When Sc2TeSe in R3m (R3m order with 55% unlike pairs) is calculated with SevenNet-l3i5 (machine-learned potential), the volume is 23.1 Å³ per atom.
When Sc2STe2 in R-3m (ε_biax = +1.6% in the (0001) plane) is calculated with rev-vdW-DF2, the volume is 25.8 Å³ per atom.
We ran rVV10 on SiBi4Se7 in P-3m1 and found that its volume is 28.5 Å³ per atom.
When SiF4 in Fdd2 is calculated with PBEsol+D3, the volume is 13.3 Å³ per atom. Measurements on SiF4 (I-43m) find a volume of 15.83 Å³/atom (diffraction).
When CrF6 in R-3 is calculated with rev-vdW-DF2, the volume is 12.7 Å³ per atom.
When In2Ir in Fm-3m is calculated with BLYP, the volume is 23.4 Å³ per atom.
When Ni3PdRu2GeSi2 in Amm2 (ordered Amm2 structure with 33% unlike-atom pairs) is calculated with r2SCAN, the volume is 12.4 Å³ per atom.
When ZnSiO3 in Ibam (ε_[001] = +2%, uniaxial) is calculated with PBEsol, the volume is 14.0 Å³ per atom. As measured, unstrained ZnSiO3 (C2/c) has a volume of 11.05 Å³/atom (diffraction).
We ran rev-vdW-DF2 on WSn3Se8 in R-3m and found that its volume is 25.8 Å³ per atom.
When TiSnS2Se2 in Cm (-1.6% uniaxial strain along [010]) is calculated with rVV10, the volume is 23.7 Å³ per atom.
We ran r2SCAN on Zn3Ni7 in C2/m (non-spin-polarized) and found that its volume is 11.1 Å³ per atom.
When NbC in P-6m2 is calculated with r2SCAN, the volume is 11.6 Å³ per atom. Experiment gives NbC (Fm-3m) a volume of 11.16 Å³/atom (diffraction).
We ran r2SCAN on Hg3AuSr4 in Pmm2 and found that its volume is 32.5 Å³ per atom.
When ordered Si0.125Ge0.875P2 in R-3 is calculated with r2SCAN, the volume is 17.4 Å³ per atom.
When IrRuO4 in Pmn2_1 (ε_biax = +2.4% in the (001) plane) is calculated with LDA, the volume is 10.3 Å³ per atom.
When NbScO4 in Cmmm (ε_[100] = -0.8%, uniaxial) is calculated with PBEsol, the volume is 11.7 Å³ per atom.